Calculated properties

In2AlN3 (P3m1); PBEsol; volume per atom 13.8 Å³ per atom
orthorhombic tridymite (silica) (C2221), -2% [001] uniaxial strain; r2SCAN; lowest optical phonon frequency at Γ (imaginary shown as negative) 52.53 cm⁻¹
Cu2CdSnSeTe3 (Cm), +3% uniaxial strain along [010]; MACE-MPA-0 (machine-learned potential); energy relative to the unstrained structure 3.975 meV atom⁻¹; stress along the uniaxial loading direction (positive for tension) 1.429 GPa
GaB2P3 (P3m1), (0001) biaxial strain, ε = +0.8%; r2SCANh; calculated minimum vertical band gap 2.032 eV; energy relative to the unstrained structure 1.652 meV atom⁻¹; average in-plane normal stress (+ tensile, − compressive) 2.409 GPa
GaAl3Sb4 (Cm); DD-RSH-CAM; calculated Eg 0.98 eV
NaLiAu2F8 (C2/m), +3.6% biaxial strain in the (001) plane, other dimensions held; r2SCAN (remark: without LO-TO splitting); highest Γ-point phonon frequency 589 cm⁻¹
MgZnO2 (R3m), -1.5% [11-20] uniaxial strain; PBEsol; energy relative to the unstrained structure 1.073 meV atom⁻¹; stress along the uniaxial loading direction (positive for tension) -1.865 GPa
dihafnium sulfide (P-3m1); r2SCAN (remark: without LO-TO splitting); highest Γ-point phonon frequency 344 cm⁻¹
MgNi2In (P63/mmc); LDA (remark: doubtful); N(E) within ~0.2 eV of EF 0.604 states/eV per atom
Ti3Ir2Ga3 (P-62m); r2SCAN+rVV10; N(E) within ~0.2 eV of EF 0.316 states/eV per atom
zinc blende gallium nitride (F-43m), (110) biaxial strain, ε = +1.2%; Stillinger-Weber (force field); volume per atom 11.7 Å³ per atom; vs expt.: unstrained GaN (P63mc): volume 11.52 Å³/atom (diffraction)
AlSeCl7 (P1), at 6 GPa; r2SCAN+D3(BJ); lowest optical phonon frequency at Γ (imaginary shown as negative) 70.33 cm⁻¹
Zr6ScGa2P3 (C2/m); HSE06; θD from elastic constants 278.9 K
AgBSe2 (I-42d); LDA (remark: doubtful: it includes the strain energy of another functional's geometry); formation energy from the elements -0.02 eV/atom
CsSeO4 (P-1); HISS; calculated Eg 7.16 eV
Fr2Li2Hg2Te3Se (C2); PBEsol; bulk modulus B 22 GPa